First-principles data

cesium tantalum vanadium sulfide Cs2TaVS6 (space group Fm-3m)
functional: PET-OMAD-S (machine-learned potential)
lowest zone-centre optic mode frequency (negative when imaginary): 74.65 1/cm

YSc2Ga2N5 (space group R-3m)
functional: PET-MAD-S 1.6 (machine-learned potential)
lowest zone-centre optic mode frequency (negative when imaginary): 80.28 1/cm

ordered In0.5Ga0.5Se0.5Te0.5 (space group R3m)
functional: PBE+D3(BJ)
lowest zone-centre optic mode frequency (negative when imaginary): 41.92 1/cm

GaAl6PAs6 (space group Cm)
functional: PET-MAD-S 1.6 (machine-learned potential)
lowest zone-centre optic mode frequency (negative when imaginary): 71.71 1/cm

ordered Rb0.5K0.5Au (space group Fm-3m), at 3 GPa
functional: MACE-MPA-0 (machine-learned potential)
lowest zone-centre optic mode frequency (negative when imaginary): 39.84 1/cm

InB4N5 (space group R3m)
functional: MACE-MPA-0 (machine-learned potential)
remark: doubtful: it relaxed to a cell whose proportions differ from the given one's by over 8%
lowest zone-centre optic mode frequency (negative when imaginary): 99.19 1/cm

intermetallic LiZrPt2 (space group Fm-3m), at 4 GPa
functional: PET-OMAD-S (machine-learned potential)
lowest zone-centre optic mode frequency (negative when imaginary): 101.1 1/cm

Ag2CO3 (space group C2/m), on the lattice of Na2CO3
functional: DFT (PBE)
lowest zone-centre optic mode frequency (negative when imaginary): -195.6 1/cm

ordered Cs0.5Na0.5Au (space group P4/mmm)
functional: PET-OMat-S (machine-learned potential)
lowest zone-centre optic mode frequency (negative when imaginary): 36.33 1/cm

PbGeO2 (space group P4mm)
functional: DFT-LDA
lowest zone-centre optic mode frequency (negative when imaginary): 83.87 1/cm

wurtzite CdSe (space group P6_3mc), +2.4% biaxial strain in the (0001) plane, other dimensions held
functional: DFT (PBE)
lowest zone-centre optic mode frequency (negative when imaginary): 38.51 1/cm

intermetallic PtCu6 (space group R-3m)
functional: GFN1-xTB (tight binding)
lowest zone-centre optic mode frequency (negative when imaginary): 26.89 1/cm

SnAsGe2 (space group Pmm2)
functional: PET-OMat-S (machine-learned potential)
lowest zone-centre optic mode frequency (negative when imaginary): 56.12 1/cm

alpha-cristobalite SiO2 (space group P41212), +1.2% biaxial strain in the (001) plane
functional: DFT (PBEsol)
lowest zone-centre optic mode frequency (negative when imaginary): 40.92 1/cm
direction-averaged optical dielectric constant: 2.218
static refractive index n(0) averaged over directions: 1.489
signed birefringence (nε − nω): -0.006
experiment: unstrained SiO2 (P43212): electronic permittivity = 2.211 (in the basal plane); unstrained SiO2 (α-cristobalite, P41212): refractive index = 1.484 (at 589.2 nm); unstrained SiO2 (β-cristobalite (low), P41212): size of the birefringence = 0.003 (at 589 nm)

L10 AuCu (space group P4/mmm), +1% biaxial strain in the (001) plane, other dimensions held
functional: PET-OMat-S (machine-learned potential)
lowest zone-centre optic mode frequency (negative when imaginary): 141.3 1/cm

ordered Rb0.5K0.5Br0.5I0.5 (space group P4/mmm), +3.6% biaxial strain in the (001) plane, other dimensions held
functional: DFT (PBE)
lowest zone-centre optic mode frequency (negative when imaginary): 28.55 1/cm
direction-averaged optical dielectric constant: 2.523
static refractive index n(0) averaged over directions: 1.588
signed birefringence (nε − nω): 0.006

orthorhombic MgGeN2
functional: DFT (PBE)
lowest zone-centre optic mode frequency (negative when imaginary): 158.8 1/cm
direction-averaged optical dielectric constant: 5.032
static refractive index n(0) averaged over directions: 2.243

lithium mercury silicide LiHg2Si2 (space group P4/mbm)
functional: MACE-MPA-0 (machine-learned potential)
lowest zone-centre optic mode frequency (negative when imaginary): -70.69 1/cm

Rb2PbPBr (space group Cmmm)
functional: PET-OMAD-S (machine-learned potential)
lowest zone-centre optic mode frequency (negative when imaginary): 28.55 1/cm

Ga3SbAs2 (space group P3m1)
functional: PET-MAD-S 1.6 (machine-learned potential)
lowest zone-centre optic mode frequency (negative when imaginary): 50.69 1/cm

ordered K0.5Li0.5TaO3 (space group Pmm2)
functional: DFT (PBE)
lowest zone-centre optic mode frequency (negative when imaginary): 73.71 1/cm
direction-averaged optical dielectric constant: 4.830

Sn2GeSiS8 (space group Cmm2)
functional: MACE-MPA-0 (machine-learned potential)
lowest zone-centre optic mode frequency (negative when imaginary): -227.4 1/cm

intermetallic NaSn3 (space group Pm-3m), +1.2% uniaxial strain along [001]
functional: DFT (PBEsol)
lowest zone-centre optic mode frequency (negative when imaginary): 43.46 1/cm

GaBNAs (space group R3m)
functional: PET-MAD-S 1.6 (machine-learned potential)
lowest zone-centre optic mode frequency (negative when imaginary): 131.9 1/cm

Al3NO3 (space group R-3m), +1% uniaxial strain along [0001]
functional: DFT (PBEsol)
lowest zone-centre optic mode frequency (negative when imaginary): 218.5 1/cm
direction-averaged optical dielectric constant: 3.655

potassium nitride KN3 (space group P4/mmm)
functional: DFT (PBEsol)
lowest zone-centre optic mode frequency (negative when imaginary): 86.03 1/cm
direction-averaged optical dielectric constant: 2.481
static refractive index n(0) averaged over directions: 1.575
signed birefringence (nε − nω): 0.423
experiment: KN3 (I4/mcm): electronic permittivity = 2.3, size of the birefringence = 0.14 (at 589 nm, approximate value)

α-Zr (space group P63/mmc), +3% biaxial strain in the (10-10) plane
functional: r2SCAN meta-GGA
lowest zone-centre optic mode frequency (negative when imaginary): 84.12 1/cm

HfVN2 (space group P-6m2)
functional: PET-OMAD-S (machine-learned potential)
lowest zone-centre optic mode frequency (negative when imaginary): 168.8 1/cm

SnGe4 (space group R3m)
functional: DFT (PBE)
lowest zone-centre optic mode frequency (negative when imaginary): 34.84 1/cm

ruthenium nickel silicide RuNiSi4 (space group R-3m)
functional: MACE-MPA-0 (machine-learned potential)
lowest zone-centre optic mode frequency (negative when imaginary): 59.24 1/cm

2H-Si, +1.2% biaxial strain in the (0001) plane
functional: DFT (PBEsol)
lowest zone-centre optic mode frequency (negative when imaginary): 94.56 1/cm

YSc2AlN4 (space group P2/m)
functional: PET-OMAD-S (machine-learned potential)
lowest zone-centre optic mode frequency (negative when imaginary): -107.0 1/cm